[GFN1-xTB (tight binding)] rock-salt TiN, +2% biaxial strain in the (110) plane: strain energy = 9.526 meV/atom, avg. in-plane stress (+ = tension) = 7.444 GPa
[MACE-MPA-0 (machine-learned potential)] Heusler ZrCo2Sn: arithmetic mean of the Voigt and Reuss shear moduli = 63.12 GPa, Young's modulus (Voigt–Reuss–Hill average) = 166.6 GPa, elastic stiffness constant C11 = 199.8 GPa, elastic stiffness constant C12 = 131.0 GPa, elastic stiffness constant C44 = 94.69 GPa, polycrystalline Poisson's ratio ν (Hill average) = 0.320
[r²SCAN] orthorhombic GeSi8C (space group Imm2) (remark: doubtful: it includes the strain energy of another functional's geometry): E_form = 0.2 eV/atom
[PBE] hexagonal Na3LiS4 (space group P-6m2), -1% uniaxial strain along [0001]: strain energy = 0.417 meV/atom, σ (uniaxial, tension positive) = -0.486 GPa
[PET-OMAD-S (machine-learned potential)] rhombohedral AgCu2Al (space group R3m), at 4.5 GPa: atomic volume = 13 Å3/atom
[MACE-MPA-0 (machine-learned potential)] trigonal GeSi7C8 (space group P3m1): B_0 = 210 GPa
[LDA] cubic Zn2FeSi (space group Fm-3m), at 12 GPa (remark: doubtful): mean carrier speed at the Fermi energy = 3.315 10⁵ m/s
[PET-MAD-S 1.6 (machine-learned potential)] Na8Li3InPb4 (space group P-6m2): E_form = -0.2 eV/atom
[PBEsol] CsGaO2 (space group Fd-3m): atomic volume = 18 Å3/atom
[PET-MAD-S 1.6 (machine-learned potential)] trigonal SnSi5C6 (space group P3m1): arithmetic mean of the Voigt and Reuss shear moduli = 151.1 GPa, Young's modulus (Voigt–Reuss–Hill average) = 360.9 GPa, elastic stiffness constant C11 = 417.9 GPa, elastic stiffness constant C12 = 106.8 GPa, elastic stiffness constant C13 = 59.83 GPa, elastic stiffness constant C33 = 479.6 GPa
[PBEsol] orthorhombic Si3Ge2Sn (space group Imm2): atomic volume = 23 Å3/atom
[PBE+D3(BJ)] rhombohedral GaAlO3 (space group R3m), -1% uniaxial strain along [1-100]: lattice parameter a = 2.999 Å, cell length c = 19.86 Å, volumetric mass density = 4.629 g/cm^3, nearest-neighbor distance averaged over all atoms = 1.853 Å, shortest Ga–X distance (X in the first shell) = 1.837 Å, longest Ga–X distance (X = first-shell neighbor) = 1.839 Å
[PBEsol] orthorhombic LaSb2 (space group Cmcm), +1% biaxial strain in the (001) plane, other dimensions held: nearest-neighbor distance averaged over all atoms = 3.174 Å, shortest La–X distance (X in the first shell) = 3.243 Å, longest La–X distance (X = first-shell neighbor) = 3.694 Å
[LDA (VWN)] LaOBiS2 (space group P4/nmm) (remark: doubtful): orientationally averaged effective hole mass (harmonic average) = 1.512 m₀
[PBEsol] CuPt-ordered InGaSb2 (space group R3m), +1% uniaxial strain along [11-20]: computed band-gap energy = 0.0 eV [measured: unstrained Ga0.5In0.5Sb (alloy, F-43m): band gap = 0.34 eV]
[PET-OMat-S+D3(BJ) (machine-learned potential)] hexagonal La2O3 (space group P-3m1), -2.4% biaxial strain in the (0001) plane (remark: without LO-TO splitting): highest Γ-point phonon frequency = 443 cm⁻¹ [measured: unstrained La2O3 (P-3m1): highest zone-centre phonon = 408 cm⁻¹ (single crystal, Raman spectroscopy)]